In6N5As (P31m, no. 157)
functional: r²SCAN
lattice constant a: 6.355 Å
c-axis length: 5.937 Å
mass per unit volume: 6.670 g/cm3
mean NN distance: 2.201 Å
mean interatomic distance between indium and its 3 nearest neighbouring atoms: 2.184 Å

beta′-MoO3 (P21/c, no. 14)
functional: r²SCAN
remark: doubtful: it includes the strain energy of another functional's geometry
ΔHf: -2.12 eV atom⁻¹
expt.: MoO3 (Pnma): formation enthalpy = -745.3 kJ/mol (298 K, Kubaschewski thermochemical tables)

Ga2SSeTe (Cm)
functional: HSE06
calculated VBM–CBM gap: 1.49 eV

K2MoO2S2 (C2/c, no. 15), neutral Mo_{i} center, 28-atom host supercell, chemical potentials taken from the elemental phases
functional: r²SCAN+D3(BJ)
E_form: 3.35 eV

Ba3YNb2O9 (P-3m1, no. 164), neutral Nb_{i} center, 30-atom host supercell, chemical potentials taken from the elemental phases
functional: HSE06
remark: doubtful: it includes the strain energy of another functional's geometry
E_form: 6.19 eV

Ta2MoN3 (0 1 0) surface (Pmc21, no. 26), slab thickness = 8.9 Å
functional: r²SCAN
vacuum work function: 4.83 eV

ScFeAl (Amm2, no. 38)
functional: r²SCAN
average DOS within approximately ±0.4 eV of the Fermi level: 0.644 states/eV per atom
near-EF spin polarization: -30.66 %
largest atomic spin magnetic moment: 2.539 Bohr magnetons

WCo2Ni (P4/mmm, no. 123)
functional: PBEsol
volume per atom: 11.3 A^3/atom

SrLa2HfO6 (R3, no. 146), S_{O} center (next to 1 Hf, 2 La and 1 Sr), 1 out of 18
functional: HSE06
lattice constant a: 6.065 Å
c-axis length: 15.43 Å
doped-site bond distance d_avg, averaged over the 4 nearest neighbours: 2.748 Å
lattice volume change on a per-atom basis: 2.792 %

CdHg2Zn2S5 (R3m), Al substituting for Cd, 1 in 4
functional: PET-OMAD-S (machine-learned potential)
substitution energy E_sub: -1.14 eV

CrTiZrN3 (I4mm, no. 107), B_{N} center (next to 4 Cr, 1 Ti and 1 Zr), 1 out of 15
functional: HSE06
net spin magnetic moment per cell: 10.19 Bohr magnetons
largest atomic spin magnetic moment: 2.741 Bohr magnetons

NbNiSn (F-43m), (110) surface, 12.6 Å film
functional: HSE06
calculated VBM–CBM gap: 0.00 eV

MgLa3Al2 (P-3m1, no. 164)
functional: PBEsol
calculated VBM–CBM gap: 0.00 eV

RbAlBiH (P3m1, no. 156)
functional: r²SCAN
volume per atom: 28.1 A^3/atom

ordered Hg0.75Zn0.25Te (11-20) surface (R3m, no. 160), slab thickness = 9.1 Å
functional: PBEsol+D3
remark: doubtful: it includes the strain energy of another functional's geometry
surface energy γ: 0.42 J/m2

Ge10Si5C (Pm), P substituting for Ge (site 3 of 10), 1 in 20
functional: GFN1-xTB (tight binding)
average DOS within approximately ±0.4 eV of the Fermi level: 0.165 states/eV per atom